orthorhombic AsEr3S2 (Immm) by DFT (r2SCAN) => bulk modulus 99 GPa
tetragonal B2ReTi2 (P4/mbm) by the Boltzmann equation for a metal (on r2SCAN's electron-phonon coupling, with PBEsol's spin-orbit correction) => mean free path of electrons at 300 K in r2SCAN, with any correction for spin-orbit coupling 16.9 nm, phonon-limited resistivity at 300 K in r2SCAN, with any correction for spin-orbit coupling 12.90 μΩ cm, resistivity at 300 K of a square wire 8 nm wide in r2SCAN, with any correction for spin-orbit coupling 20.5 μΩ cm, Drude lifetime of the electrons at 300 K 26.5 fs, ratio of the highest to the lowest resistivity by direction in r2SCAN, with any correction for spin-orbit coupling 2.98, phonon-limited resistivity at 300 K along the best direction in r2SCAN, with any correction for spin-orbit coupling 7.19 μΩ cm
orthorhombic CoGeNa2O4 (Pmn2_1) by r2SCAN+U => volume 13.3 Å³ per atom [experiment: CoGeNa2O4 (Pc): volume = 13.38 Å³/atom (diffraction)]
trigonal EuIr2P2 (P3_221) by DFT (r2SCAN) => largest atomic moment 6.75 μB, magnetisation 0.00 T, lead of parallel spins over the best other order -3 meV per magnetic atom
rhombohedral GeTeZr2 (R3m) by DFT (r2SCAN) (remark: only rough, in a semimetal) => ratio of the second-greatest to the greatest of the three principal plasma energies 1
rhombohedral gallium sesquisulfide (R-3m) by HSE06+D3 => volume 18.1 Å³ per atom [experiment: Ga2S3 (Cc): volume = 21.34 Å³/atom (294 K, diffraction)]
tetragonal cadmium orthogermanate (P4_322) by hybrid DFT (HSE06) => calculated least direct gap 2.30 eV, calculated band gap with spin-orbit coupling 2.29 eV, density 6.86 g/cm³, energy above competing phases 50 meV/atom [experiment: Cd2GeO4 (amorphous): optical gap = 3.4 eV; Cd2GeO4 (olivine, Pnma): density = 6.4 g/cm³ (direct density measurement)]
PtGe4 (Ccce), (010) surface by DFT (r2SCAN) => surface energy 0.49 J/m²